Simulation summary

HfTaTi2O8 (space group Cmm2) by DFT-PBEsol => volume 11.3 Å³ per atom
thortveitite (Sc2Si2O7) (space group C2/m) by DFT-PBEsol => volume 11.5 Å³ per atom; vs measured: volume 11.47 Å³/atom (diffraction)
w-BAs by MACE-MPA-0 (machine-learned potential) => volume 14.1 Å³ per atom; vs measured: BAs (F-43m): volume 13.63 Å³/atom (diffraction)
SnSi7 (space group Cm) by GFN1-xTB (tight binding) => volume 23.0 Å³ per atom
A-type Y₂O₃ (space group P3̄m1, #164) by DFT-PBE => volume 13.8 Å³ per atom; vs measured: Y2O3 (Ia-3): volume 14.81 Å³/atom (diffraction)
rhombohedral InAlO₃ (space group R32, #155) by DFT-PBEsol => volume 10.6 Å³ per atom
Sc4Fe3CoRh4 (space group P2/m) by DFT-PBE => volume 15.4 Å³ per atom
ZrSiC2 (space group P63mc) by DFT-PBE => volume 13.4 Å³ per atom
tetragonal MnCoNi₆ (space group P4/mmm, #123) by MACE-MPA-0 (machine-learned potential) => volume 11.2 Å³ per atom
trigonal MgZn₂Cd₃O₆ (space group P3m1, #156) by DFT-PBE => volume 14.5 Å³ per atom
NbWMo2Ge4Si4 (space group P1) by AM05 => volume 14.3 Å³ per atom
tetragonal BaSrZr₂O₆ (space group P4/mmm, #123) by DFT (LDA) => volume 14.1 Å³ per atom
AlB2-type ScB₂ by DFT-PBEsol => volume 9.8 Å³ per atom; vs measured: volume 10.08 Å³/atom (diffraction)
monoclinic Pb₂Ge₂Se₃Te₃ (space group Cm, #8) by DFT (LDA) => volume 26.3 Å³ per atom
monoclinic Na₂LiRh₃O₆ (space group C2/m, #12) by r2SCAN+D3(BJ)-ATM => volume 10.2 Å³ per atom
4H-SiC (space group P6₃mc, #186) by MACE-MPA-0 (machine-learned potential) => volume 10.6 Å³ per atom; vs measured: SiC (R3m): volume 10.33 Å³/atom (diffraction)
trigonal CrMo₃C₂N₂ (space group P3̄m1, #164) by DFT-PBEsol (remark: doubtful) => volume 9.5 Å³ per atom
monoclinic SiSn (space group Cm, #8) by DFT-PBEsol => volume 26.7 Å³ per atom
rhombohedral Tl₂O (space group R3̄m, #166) by r2SCAN+D4 => volume 23.1 Å³ per atom; vs measured: volume 22.51 Å³/atom (diffraction)
ZrSnGe4Si2O16 (space group Cm) by DFT-PBEsol => volume 9.8 Å³ per atom
orthorhombic HfMoO₅ (space group Pmc2₁, #26) by MACE-MPA-0 (machine-learned potential) => volume 18.3 Å³ per atom
orthorhombic Ti₂N₂O (space group Cmc2₁, #36) by MACE-MPA-0 (machine-learned potential) => volume 16.9 Å³ per atom
bcc Mg by PET-OMAD-S (machine-learned potential) => volume 22.4 Å³ per atom; vs measured: Mg (P63/mmc): volume 23.24 Å³/atom (diffraction)
cubic Co (space group Fm3̄m, #225) by EAM (force field) => volume 11.3 Å³ per atom; vs measured: volume 11.13 Å³/atom (291 K, diffraction)
Au (space group Fm-3m) by RPBE => volume 18.9 Å³ per atom; vs measured: volume 16.88 Å³/atom (293 K, diffraction)
orthorhombic TiSnS₄ (space group Imma, #74) by DFT-PBEsol => volume 21.1 Å³ per atom
orthorhombic NiAl₂ (space group Immm, #71) by MEAM (force field) => volume 13.3 Å³ per atom
M'-type YTaO₄ by DFT-PBEsol => volume 12.1 Å³ per atom; vs measured: volume 12.22 Å³/atom (diffraction)
γ-TaNO by DFT-PBEsol => volume 13.4 Å³ per atom; vs measured: volume 13.51 Å³/atom (diffraction)
L12 AuCu₃ by EAM (force field) => volume 13.0 Å³ per atom; vs measured: volume 13.08 Å³/atom (diffraction)
trigonal MgCdS₂ (space group P3m1, #156) by MACE-MPA-0 (machine-learned potential) => volume 24.7 Å³ per atom
monoclinic Th₂SeS₅ (space group Pm, #6) by r2SCAN+rVV10 => volume 26.3 Å³ per atom